First-principles data

* cesium actinium zirconium selenide (Cs2Ac2ZrSe6) in C2/m, #12: r2SCAN+rVV10 selenium 4p occupation number per atom 4.7, normalized first moment of the occupied Se 4p projected density of states about the VBM -1.25 eV
* elpasolite Cs2NaSmCl6: r2SCAN+rVV10 second-order elastic constant C11 50.6 GPa, second-order elastic constant C12 10.7 GPa, second-order elastic constant C44 10.3 GPa
* Ca2Ir3Ga5 intermetallic in Ibam, #72: DFT-r2SCAN reflectivity at 450 nm 43 %, reflectivity at 550 nm 48 %, reflectivity at 633 nm 49 %, reflectivity at 650 nm 50 %
* CsRhF4 in P-1: DFT-r2SCAN G-modulus 8.9 GPa, Young's modulus (Y) 23.5 GPa, Poisson's ratio 0.32, crystallographic density Dx 4.71 g/cm^3, bulk modulus of elasticity 20.1 GPa, universal anisotropy index (5G_V/GR + KV/KR − 6) 2.4
* Ba3RhAu in P21/m: DFT-r2SCAN barium 5p occupation number per atom 6.0, normalized first moment of the occupied Ba 5p projected density of states about EF -13.95 eV, rhodium 4d occupation number per atom 9.1, normalized first moment of the occupied Rh 4d projected density of states about EF -1.73 eV, gold 5d occupation number per atom 9.9, normalized first moment of the occupied Au 5d projected density of states about EF -4.42 eV
* gadolinium yttrium nitride (Gd2YN3) in P-3m1, #164: DFT-HSE06 theoretical energy band gap 0.32 eV
* Ti6MoCo intermetallic in I4/mmm, #139: DFT-r2SCAN largest magnetic moment from the spin density integrated over an atomic sphere 1.24 μB
* BaScMg4 intermetallic in F-43m, #216: DFT-r2SCAN closest Mg–Mg contact distance 3.06 Å, nearest-neighbour Sc–Mg distance 3.63 Å, nearest-neighbour Ba–Mg distance 3.64 Å
* Rb3U3Ge2O13 in P-62c, #190: r2SCAN+U rubidium 4p occupation number per atom 6.0, normalized first moment of the occupied Rb 4p projected density of states about the VBM -10.01 eV, uranium 6d occupation number per atom 1.6, normalized first moment of the occupied U 6d projected density of states about the VBM -3.75 eV, uranium 5f occupation number per atom 2.5, normalized first moment of the occupied U 5f projected density of states about the VBM -1.52 eV
* NaBa3Nd3Si6O20 in Ama2, #40: DFT-r2SCAN bulk-to-shear modulus ratio 2.10, vl 5.82 km/s, transverse acoustic velocity 3.14 km/s, average sound velocity 3.51 km/s, ΘD 421 K, minimum lattice thermal conductivity κ_min 1.1 W/(m·K)
* Mg3Rh4Zn intermetallic in R-3m, #166: DFT-r2SCAN mean Bader charge on magnesium atoms 1.59 e, mean Bader charge on rhodium atoms -1.27 e, mean Bader charge on zinc atoms 0.32 e
* CmTeF in P4/nmm: DFT-r2SCAN me* in the ab plane 0.41 m_e, conduction-band effective mass along c 1.5 m_e
* tin tantalum selenide (SnTaSe4) in C2/m, #12: r2SCAN+rVV10 second-order elastic constant C44 32.2 GPa, second-order elastic constant C55 24.7 GPa, second-order elastic constant C66 21.6 GPa, second-order elastic constant C15 -9.7 GPa, second-order elastic constant C25 -7.8 GPa, second-order elastic constant C35 -26.0 GPa
* potassium silver rhenium chloride (KAgReCl6) in P-31c, #163: r2SCAN+rVV10 magnetic moment 0.00 Bohr magnetons per atom
* InAlP2 in P-4m2: r2SCAN shifted to the HSE06 gap refractive index in the long-wavelength limit 2.84, ε∞ 8.07, refractive index n (λ = 589 nm) 3.11, long-wavelength refractive-index anisotropy 0.029, 589 nm birefringence 0.020, E_onset (direct absorption, α = 1/μm) 2.52 eV; vs lab value: InAlP2 (alloy, F-43m): refractive index = 2.9251 (film, at 1735.21 nm, spectroscopic ellipsometry at 1.735 µm)
* Rb3LaSb2O8 in P-3m1, #164: r2SCAN + spin-orbit coupling energy separation of the spin-split valence bands 0.00 meV, coefficient α of the SOC-induced valence-band spin splitting 0.00 eV Å, CB spin splitting 0.00 meV, conduction-band spin-splitting coefficient α 0.00 eV Å
* sodium neptunium selenide (Na2NpSe3) in C2/m, #12: r2SCAN+rVV10 cell volume per atom 25.6 A^3/atom
* potassium magnesium cobalt hydride (KMgCoH6) in P312, #149: DFT-HSE06 theoretical energy band gap 4.28 eV
* PdAu14In intermetallic in Amm2, #38: DFT-r2SCAN closest Au–Au contact distance 2.87 Å, nearest-neighbour Pd–In distance 2.88 Å
* Cu6FeSnS8 in F-43m: DFT-r2SCAN cell volume per atom 18.4 A^3/atom
* C12H16CaCl2N4O4 in C2/c, #15: r2SCAN+rVV10 formation enthalpy -0.54 eV atom⁻¹
* scandium manganese copper carbide (Sc2Mn4Cu3C3) in C2/c, #15: DFT-r2SCAN mean Bader atomic volume of scandium 10.2 Å^3, mean Bader atomic volume of manganese 10.2 Å^3, mean Bader atomic volume of copper 15.9 Å^3, mean Bader atomic volume of carbon 10.6 Å^3
* Mg2Rh4InSn intermetallic in P4/mmm, #123: DFT-r2SCAN cell volume per atom 15.5 A^3/atom
* CuAuGe in P4/nmm: DFT-r2SCAN formation enthalpy 0.08 eV atom⁻¹